Calculated properties

DFT-PBEsol gives Nb2Li2Se3S in P3m1 an effective mass of electrons of 0.50 m₀. rev-vdW-DF2 predicts that ZrHf4S8Te2 in C2/m (pressure: 0.5 GPa) has a DOS near E_F (about ±0.4 eV) of 0.201 states/eV per atom. HSE06+D3(BJ) gives C5H5I3GaN in P21/c a ΔE_f of -0.30 eV/atom. DFT (r2SCAN) gives SnSc3C2 in P63/mmc a DOS near E_F (about ±0.4 eV) of 0.567 states/eV per atom. DFT-PBEsol gives Co5RuMoTa in Pmm2 a mean atomic volume of 11.9 A^3/atom. OFR2 gives NiTiSc in Pnma a calculated E_gap of 0.00 eV. rVV10 predicts that WTa2TiS8 in P2/m has a DOS near E_F (about ±0.4 eV) of 0.501 states/eV per atom, a Hill-averaged shear modulus G_H of 30.99 GPa, an isotropic Young's modulus in the Voigt–Reuss–Hill (VRH) scheme of 76.48 GPa and a ν_VRH of 0.234. GW (G0W0 from HSE06) gives AlScY2O6 in R-3 a calculated E_gap of 6.84 eV. HSEsol predicts that TaGeW2Si2 in Amm2 (pressure: 15 GPa) has a DOS near E_F (about ±0.2 eV) of 0.426 states/eV per atom. HSE06+D3 predicts that C6H8N8O8 in C2/m (pressure: 1.5 GPa) has a distance from nitrogen to the furthest atom in its first coordination sphere of 1.406 Å and a relative change in volume ΔV/V_0 of -6.217 %. B3PW91 predicts that SnCdCu2Te4 in I-42m has a calculated E_gap of 0.93 eV. DFT (r2SCAN) gives GaAl2InAs2Sb2 in Cm a median optical transition energy of 3.905 eV. r2SCAN+rVV10 predicts that MoWNbTe6 in P3m1 has a mean atomic volume of 26.2 A^3/atom. DFT-PBEsol predicts that CdZrN2 in I41/amd has a Debye characteristic temperature from elastic data of 475.5 K. SOGGA gives stannite CdCu2GeSe4 in I-42m (biaxial ε_∥ = -3%, (100) plane) a strain energy per atom of 8.555 meV/atom and a mean in-plane normal stress in the tension-positive convention of -2.009 GPa. PET-OMAD-S (machine-learned potential) predicts that Al4IrCaSi2 in P4/mmm has a mean atomic volume of 17.8 A^3/atom. r2SCAN+rVV10 predicts that NbSTe in Cm has a cell parameter a of 27.32 Å, a b of 3.505 Å, a c of 6.077 Å, a D_calc of 5.868 g/cc, a mean NN distance of 2.571 Å and an angle β between the conventional lattice vectors a and c of 100.6 degrees. DFT-PBEsol predicts that GaCdIr2 in Fm-3m has a calculated E_gap of 0.00 eV. DD-r2SCANH gives NiPtTi2Ge2 in R3m a calculated smallest valence-to-conduction band gap at the same k-point of 1.547 eV. hybrid DFT (HSE06) gives Zn2PN3 in Cmc21 ((001) biaxial strain, ε_∥ = +2%, ε_⊥ = 0) a mean NN distance of 1.774 Å, a minimum first-shell distance around N of 1.621 Å and a distance from nitrogen to the furthest atom in its first coordination sphere of 1.718 Å. DFT (r2SCAN) predicts that SiPd2 in I4/mmm has a DOS near E_F (about ±0.4 eV) of 0.320 states/eV per atom. r2SCAN+rVV10 gives Fe3S4 in R-3m (remark: doubtful) a ΔE_f of -0.36 eV/atom. DFT (r2SCAN) gives CoUPbBaO6 in P4/nmm a mean atomic volume of 14.9 A^3/atom. TASK predicts that CoPb2TeO6 in R-3 (ε_[0001] = +3.6%, uniaxial) has a maximum local spin moment of 2.702 μB. Measurements on unstrained CoPb2TeO6 (monoclinic ordered double perovskite, P21/c) find an ordered moment of 2.43 μB (for Co, 5 K, neutron powder diffraction).